Simulation summary

MnFe3B4 in #25 | LDA | formation energy: -0.50 eV/atom
Nb2CSb MAX phase | PBEsol+DMFT | largest lasting moment of a d shell in the paramagnet: 0.032 μB | largest instantaneous moment of a d shell: 1.703 μB | mass enhancement of the quasiparticles: 1.081
HfTa2Zn3 in #123 | PET-OMat-S (machine-learned potential) (remark: doubtful: the cell is unstable against strain in DFT) | elastic constant C11: 90.05 GPa | elastic constant C12: 201.5 GPa | elastic constant C13: 120.4 GPa | elastic constant C33: 188.5 GPa | elastic constant C44: 63.86 GPa
Sc2Te3 in Fddd, at 2 GPa | HSE06 | volume: 28.7 Å³/atom; vs measured: Sc2Te3 (Fddd) at ambient pressure: volume = 29.41 Å³/atom (298 K, diffraction)
GaB4P4Sb in #44 | PBEsol | formation energy: -0.10 eV/atom
Ba5Bi4 in #64 | PBEsol | volume: 41.7 Å³/atom
Pd2Au3CoIn3 in #189, P = 5 GPa | r2SCAN | volume: 16.8 Å³/atom
CuInSn2O6 in R3, -4.5% uniaxial strain along [0001] | LDA | density of states within about 0.2 eV of the Fermi level: 0.735 states/eV per atom
C4H5Br3O3 in #2, P = 6 GPa | HSE06+BSE | binding energy of the lowest direct exciton: 1.121 eV | energy of the lowest bright exciton: 3.596 eV | refractive index at 589 nm with excitons: 2.051
SiC2O4 in #15 | LDA (remark: doubtful) | mean electron effective mass: 3.04 m_e
KBrF6 in #166 | r2SCAN | bulk modulus: 23 GPa
CoPt7 in #139, under biaxial strain of +1.6% in the (001) plane | PBEsol | volume: 14.7 Å³/atom
ZnAl2GeO6 in #187 | r2SCAN | volume: 10.4 Å³/atom
Pd2Si in P-62m, +2% biaxial strain in the (10-10) plane, other dimensions held | r²SCAN+rVV10 | density of states within about 0.2 eV of the Fermi level: 0.209 states/eV per atom | energy relative to the unstrained cell: 13.32 meV/atom | mean in-plane stress, positive in tension: 7.152 GPa
CSe2 in #164 | r²SCAN+rVV10 | density of states within about 0.2 eV of the Fermi level: 0.562 states/eV per atom | mean Fermi velocity: 6.303 10⁵ m/s | energy relative to the Cmce structure: 764.9 meV/atom
Ge4SSe3 in Pm, -1% uniaxial strain along [010] | GW (G0W0@PBE) | theoretical smallest direct gap: 1.230 eV
CdTeMoO6 in #113, uniaxially strained by +3% along [110] | PBE0 | theoretical smallest direct gap: 5.141 eV; vs measured: unstrained CdTeMoO6 (tetragonal, P-421m): band gap = 3.59 eV
RhNi3Pd2 in #123 | PBEsol | net magnetic moment: 0.57 μB/atom
C6H4F4Br2Bi2 in #2 | RS-DDH | theoretical smallest direct gap: 2.573 eV
CF4 in Cmc21, at 1 GPa | r²SCAN+rVV10 (remark: doubtful) | hole mass (harmonic mean over directions): 7.973 m_e
La2FeGe4 in #38 | r2SCAN (remark: doubtful) | volume: 22.4 Å³/atom
Li3CuCl4 in #160 | PET-MAD-S 1.6+D3(BJ) (machine-learned potential) (remark: without LO-TO splitting) | highest zone-center phonon frequency: 423 cm-1
CdZrSi2O7 in #5 | GW (G0W0@HSE06) | theoretical band gap: 6.38 eV
Sc5CoGa4 in P4/mmm | PBEsol+SOC | net magnetic moment: 0.06 μB/atom
Sn2WMoSe8 in #156 | LDA (remark: doubtful: it includes the strain energy of another functional's geometry) | formation energy: -0.25 eV/atom
K2NbVS4 in #187 | WC | theoretical band gap: 0.23 eV
MgAg2ZrSe4 in I-4, on the lattice of MgAg2TiSe4 | AM05 | mean electron effective mass: 1.23 m_e
BaMgAg2V2O8 in P-3 | PBEsol | volume: 13.3 Å³/atom
Ag5PdAl in #1 | EAM (force field) | volume: 16.5 Å³/atom
CO2 in P42/mnm, at 2 GPa | rev-vdW-DF2 | median energy of the optical transitions: 9.016 eV
NbV3O10 in #1 | HSE06 | theoretical band gap: 3.40 eV
Sc4RhCo2Mg in #166 | r²SCAN+rVV10 (remark: doubtful: it includes the strain energy of another functional's geometry) | formation energy: -0.35 eV/atom